monoclinic Cr3VLi4O8 (C2, No. 5)
functional: r2SCAN
largest spin moment on one atom: 2.820 μB

WSSe, sheet, -1.5% biaxial strain in its plane
functional: PBEsol
calculated band gap: 1.74 eV

rhombohedral Bi4TeSe3 (R-3m, No. 166)
functional: PBEsol
density of states within about 0.2 eV of the Fermi level: 0.534 states/eV per atom

orthorhombic GaIn2P2As (Imm2, No. 44)
functional: LDA
calculated smallest direct gap: 0.351 eV

Sn2S3Se, two-dimensional (2D) nanosheet
functional: HSE06@PBE
remark: doubtful
ionization energy: 6.72 eV

CaTiO3 (Pm-3m), on the lattice of PbTiO3
functional: HSEsol
calculated band gap: 3.19 eV
expt.: unstrained CaTiO3 (Pnma): band gap = 3.62 eV

theta-CuGa2 (P4/mmm), +1.5% biaxial strain in the (001) plane
functional: LDA
volume: 15.0 Å³/atom
expt.: unstrained CuGa2 (P4/mmm): volume = 15.59 Å³/atom (diffraction)

La2Si2O7 (Fd-3m), -2.4% uniaxial strain along [001]
functional: PBE
lowest optical phonon at the zone centre (negative if imaginary): 36.79 cm⁻¹

cubic Si3Ge5 (P-43m, No. 215), (001) plane strained biaxially by +1%, remaining dimensions unchanged
functional: PBE0@PBE
calculated smallest direct gap: 1.622 eV

rhombohedral ZnY2O4 (R3m, No. 160)
functional: WC
remark: doubtful: it includes the strain energy of another functional's geometry
energy of formation: -2.85 eV/atom

orthorhombic Mo2WNbS8 (Imm2, No. 44), (010) plane strained biaxially by +3%, remaining dimensions unchanged
functional: GFN1-xTB (tight binding)
calculated band gap: 0.00 eV

hexagonal CrBe2 (P6_3/mmc, No. 194), (10-10) plane strained biaxially by -2.4%, remaining dimensions unchanged
functional: PBE
remark: doubtful
density of states within about 0.4 eV of the Fermi level: 0.362 states/eV per atom
energy relative to the unstrained cell: 17.02 meV/atom
mean in-plane stress, positive in tension: -12.85 GPa

orthorhombic AlSc2N3 (Immm, No. 71), +1% (001) biaxial strain
functional: r2SCAN
longest distance from Sc to its first shell of neighbours: 2.250 Å
strain normal to the (001) plane: -0.403 %

GaAlPSb (Pmm2), on the lattice of GaAlAsSb
functional: PET-OMAD-S (machine-learned potential)
bulk modulus: 47 GPa

Ag2AuIn3Sn2 (Pm)
functional: WC
density of states within about 0.2 eV of the Fermi level: 0.354 states/eV per atom

Na2VF6 (P-3m1)
functional: PET-OMat-S (machine-learned potential)
volume: 13.0 Å³/atom

trigonal Zn2SSe (P3m1, No. 156)
functional: r2SCAN
energy of formation: -0.90 eV/atom

rhombohedral GaInSe2Te (R3m, No. 160), at a pressure of 1 GPa
functional: PBE+D3(BJ)
lattice constant a: 3.949 Å
lattice constant c: 26.61 Å
density: 6.519 g/cm³
mean distance to the nearest neighbour: 2.712 Å
shortest distance from In to its first shell of neighbours: 2.678 Å
longest distance from In to its first shell of neighbours: 2.890 Å

GeSiCS, two-dimensional (2D) nanosheet
functional: WC
remark: doubtful
ionization energy: 3.83 eV

orthorhombic TaBiCa2O6 (Pmm2, No. 25)
functional: PBE
energy of formation: -2.41 eV/atom

orthorhombic MnSeO4F (Pnma, No. 62)
functional: PBE+U
energy of formation: -1.61 eV/atom

trigonal Mg3S2Se (P-3m1, No. 164), -1% (11-20) biaxial strain
functional: LDA
remark: without LO-TO splitting
top optical phonon: 378 cm-1

ThVB4 (Cmmm)
functional: r2SCAN
density: 8.243 g/cm³
mean distance to the nearest neighbour: 2.028 Å
lattice constant a: 7.462 Å
lattice constant b: 9.594 Å
lattice constant c: 3.672 Å
mean distance from the V site to its 11 nearest neighbours: 2.382 Å

rhombohedral WNbAgO6 (R3, No. 146)
functional: PBE
mean electron mass: 0.93 m_e

beta-Sn (I4_1/amd, No. 141)
functional: PBE
remark: without LO-TO splitting
top optical phonon: 121 cm-1
expt.: highest zone-centre phonon = 126.6 cm⁻¹ (β-Sn, Γ5 mode, zero-pressure value of fit to pressure data, Raman spectroscopy)

monoclinic SiVN2F2 (Pm, No. 6)
functional: PBEsol
density: 3.070 g/cm³
mean distance to the nearest neighbour: 1.688 Å
lattice constant a: 5.073 Å
lattice constant b: 2.922 Å
lattice constant c: 5.292 Å
β of the conventional cell: 90.88 °

orthorhombic SnGe3O8 (Cmmm, No. 65), under uniaxial strain of -1.5% in the [001] direction
functional: r2SCAN+D3(BJ)
mean electron mass: 0.25 m_e

triclinic V4BiLiO12 (P-1, No. 2), at a pressure of 2.5 GPa
functional: LAK
hole mass (harmonic mean over directions): 1.024 m_e

TiCrC2 (R-3m), +1% uniaxial strain along [11-20]
functional: PBE
remark: doubtful
density of states within about 0.2 eV of the Fermi level: 0.524 states/eV per atom
mean Fermi velocity: 2.707 10⁵ m/s
energy relative to the unstrained cell: 1.337 meV/atom
uniaxial stress, positive in tension: 4.466 GPa

trigonal GaInSb2 (P3m1, No. 156)
functional: LAK
volume: 34.2 Å³/atom

tetragonal In2Au4Rb (I4/mcm, No. 140)
functional: r2SCAN
volume: 23.8 Å³/atom
expt.: volume = 23.06 Å³/atom (293 K, diffraction)

monoclinic MoTi2GeSi5 (Cm, No. 8)
functional: PET-OMat-S (machine-learned potential)
shear modulus (Hill average): 90.04 GPa
Young's modulus (Hill average): 222.8 GPa